{"compound": "zinc blende lithium chloride(110) slab", "system": "7.7 Å slab", "method": "LDA", "ionization potential [eV]": 7.7}
{"compound": "NiAu₅Cu₆(010) slab", "space_group": "Cmmm, #65", "system": "11.7 Å slab", "method": "GGA-PBEsol", "work function [eV]": 4.9}
{"compound": "CsLiSnCl₆", "space_group": "P312, #149", "method": "r²SCAN", "theoretical band gap [eV]": 3.6}
{"compound": "Cs2RbMnO4", "space_group": "Imm2", "system": "(100) surface, 9.4 Å film", "method": "r²SCAN", "electron affinity [eV]": 1.6}
{"compound": "ferroelectric RDP (RDP)", "system": "nitrogen on the oxygen site (next to 1 H and 1 P), 1 of 16 replaced", "method": "HSE06", "remark": "doubtful: the cell isn't fully relaxed", "theoretical widest gap near the Fermi level [eV]": 3.467, "theoretical gap between filled and empty levels [eV]": 3.467, "net spin moment of the cell [μB]": 1, "largest spin moment on one atom [μB]": 0.297}
{"compound": "AgNiO2", "space_group": "C2/c", "method": "HSE12", "largest spin moment on one atom [μB]": 1.000, "expt.": "AgNiO2 (2H delafossite, charge-ordered tripled cell, P6322): ordered moment = 1.552 μB (for Ni, 4 K, neutron powder diffraction)"}
{"compound": "Hf₆InPb", "space_group": "P6̄m2, #187", "method": "SCAN", "density of states within about 0.4 eV of the Fermi level [states/eV per atom]": 0.728}
{"compound": "Hf5MnFe4", "space_group": "P4/mmm", "method": "r²SCAN", "remark": "doubtful", "spin polarisation near the Fermi level [%]": -49.65, "largest spin moment on one atom [μB]": 0.992}